InGaSe2 (P63mc) by HSE06@PBE => calculated energy gap 1.06 eV
4H-Ge (No. 194), under biaxial strain of -4.5% in the (0001) plane by PBEsol (remark: without LO-TO splitting) => top zone-centre optical mode 306 cm⁻¹; vs experiment: unstrained Ge (Fd-3m): highest zone-centre phonon = 301 cm⁻¹ (Raman spectroscopy)
CrNbS4 (No. 187) by MS2 (remark: doubtful) => average DOS within approximately ±0.2 eV of the Fermi level 0.487 states/eV per atom
Nb2WMoS8 (No. 25) by LDA => average DOS within approximately ±0.4 eV of the Fermi level 0.378 states/eV per atom
CoNiGeSi (No. 4), (100) in-plane biaxial strain of -1.5%, no out-of-plane cell relaxation by MS2 (remark: doubtful: it includes the strain energy of another functional's geometry) => energy relative to the unstrained structure -14.48 meV atom⁻¹
SrBi2O6 (No. 162), +3% axial strain in the [0001] direction by BLYP => lowest ω_opt(Γ) (< 0 if imaginary) 70.48 cm⁻¹
Ge2SiN4 (No. 122), -1.5% axial strain in the [100] direction by PBE => c-axis length 6.693 Å, mass density 4.990 g cm⁻³, mean nearest-neighbor separation 1.782 Å, d_min(Ge–first shell) 1.861 Å, longest Ge bond length in the first coordination shell 1.863 Å, strain averaged over the two transverse directions 0.522 %
HfZrMo4 (No. 216), P = 15 GPa by r2SCAN+D3(BJ)-ATM+SOC => average DOS within approximately ±0.2 eV of the Fermi level 0.490 states/eV per atom